{"formula": "SnSr6O8", "sg": "Fm-3m", "xc": "GGA-PBEsol", "remark": "without LO-TO splitting", "highest zone-center phonon [cm-1]": 484}
{"formula": "MoVN", "sg": "P4/nmm", "xc": "MS-B86bl", "density of states within about 0.2 eV of the Fermi level [states/eV per atom]": 0.595}
{"formula": "Bi2RbCsS4", "sg": "C2", "case": "strained +2.4% in shear between [100] and [010]", "xc": "GGA-PBEsol", "energy relative to the unstrained cell [meV/atom]": 0.408, "shear stress [GPa]": 0.157}
{"formula": "CaC2-type BaO2", "case": "strained +4.5% in shear between [001] and [110]", "xc": "r²SCAN", "lowest optical phonon at the zone centre (negative if imaginary) [cm⁻¹]": 168.9}
{"formula": "SnGe3STe3", "sg": "Pm", "xc": "r²SCAN", "formation energy [eV/atom]": -0.10}
{"formula": "GeSbSe3", "sg": "R3m", "xc": "r²SCAN+rVV10", "lowest optical phonon at the zone centre (negative if imaginary) [cm⁻¹]": 43.05}
{"formula": "CuRu2", "sg": "R32", "xc": "GGA-PBEsol", "density of states within about 0.2 eV of the Fermi level [states/eV per atom]": 1.280, "Drude plasma energy (mean over directions) [eV]": 3.042, "Drude plasma energy (in the basal plane) [eV]": 3.112, "Drude plasma energy (along c) [eV]": 2.896, "resistivity times mean free path, ρλ (mean over directions) [10⁻¹⁶ Ω m²]": 10.33, "resistivity times mean free path, ρλ (in the basal plane) [10⁻¹⁶ Ω m²]": 10.82}
{"formula": "NbTa3AsP3", "sg": "Cm", "xc": "LDA", "remark": "doubtful: it includes the strain energy of another functional's geometry", "formation energy [eV/atom]": -0.94}
{"formula": "SnPb2MgSe4", "sg": "P2/m", "xc": "vdW-DF3-opt1", "formation energy [eV/atom]": -0.69}
{"formula": "WRu3", "sg": "I4/mmm", "xc": "MACE-MPA-0 (machine-learned potential)", "lowest optical phonon at the zone centre (negative if imaginary) [cm⁻¹]": 103.4}
{"formula": "NiTa", "sg": "P4/nmm", "case": "+1.5% biaxial strain in (001), no Poisson relaxation", "xc": "PET-MAD-S 1.6 (machine-learned potential)", "remark": "without LO-TO splitting", "highest zone-center phonon [cm-1]": 224}
{"formula": "Fe2CdSiP", "sg": "I4mm", "xc": "HSE", "remark": "without LO-TO splitting", "highest zone-center phonon [cm-1]": 444}
{"formula": "MgHfN2", "sg": "P3m1", "xc": "GGA-PBEsol", "lowest optical phonon at the zone centre (negative if imaginary) [cm⁻¹]": 141.3}
{"formula": "Mg3CdO4", "sg": "Cmmm", "xc": "GGA-PBEsol", "formation energy [eV/atom]": -2.32}
{"formula": "SiO2", "sg": "Ibam", "case": "-1.2% (010) biaxial strain", "measured": "unstrained SiO2 (P3121): volume = 12.56 Å³/atom (diffraction)", "xc": "r²SCAN", "volume [Å³/atom]": 12.7}
{"formula": "Mn2CrSi", "sg": "Fm-3m", "xc": "GGA-PBEsol", "elastic constant C44 [GPa]": 136.6, "Poisson's ratio (Hill average)": 0.309, "longitudinal speed of sound in a polycrystal [km/s]": 7.822, "transverse speed of sound in a polycrystal [km/s]": 4.111, "elastic Debye temperature [K]": 623.2}
{"formula": "Al2AsSb", "sg": "P3m1", "case": "-1% (0001) biaxial strain", "xc": "GGA-PBEsol", "calculated smallest direct gap [eV]": 0.366}
{"formula": "NbVRh4Sn2", "sg": "Cmmm", "xc": "LDA", "remark": "not the ground state", "calculated band gap [eV]": 0.00}
{"formula": "Sn3RuSr", "sg": "I4mm", "xc": "PET-OMat-S (machine-learned potential)", "lowest optical phonon at the zone centre (negative if imaginary) [cm⁻¹]": 58.42}
{"formula": "WVNbTi", "sg": "F-43m", "case": "-1.5% (001) biaxial strain", "xc": "r²SCAN+rVV10", "density of states within about 0.2 eV of the Fermi level [states/eV per atom]": 1.554, "mean Fermi velocity [10⁵ m/s]": 3.948, "energy relative to the unstrained cell [meV/atom]": 5.529, "mean in-plane stress, positive in tension [GPa]": -3.966}
{"formula": "CoMo2Nb3", "sg": "P4/mmm", "xc": "HSE12", "lowest optical phonon at the zone centre (negative if imaginary) [cm⁻¹]": 76.20}
{"formula": "RuSr2N2", "sg": "I4/mmm", "xc": "PET-MAD-S 1.6 (machine-learned potential)", "lowest optical phonon at the zone centre (negative if imaginary) [cm⁻¹]": 105.7}
{"formula": "AuNi4Sc", "sg": "F-43m", "case": "under uniaxial strain of +3.6% in the [111] direction, other dimensions fixed", "xc": "GGA-PBEsol", "lowest optical phonon at the zone centre (negative if imaginary) [cm⁻¹]": 100.6}
{"formula": "MnIrPtAu", "sg": "Pmmm", "xc": "LDA (VWN)", "density of states within about 0.4 eV of the Fermi level [states/eV per atom]": 0.922, "largest spin moment on one atom [μB]": 3.577}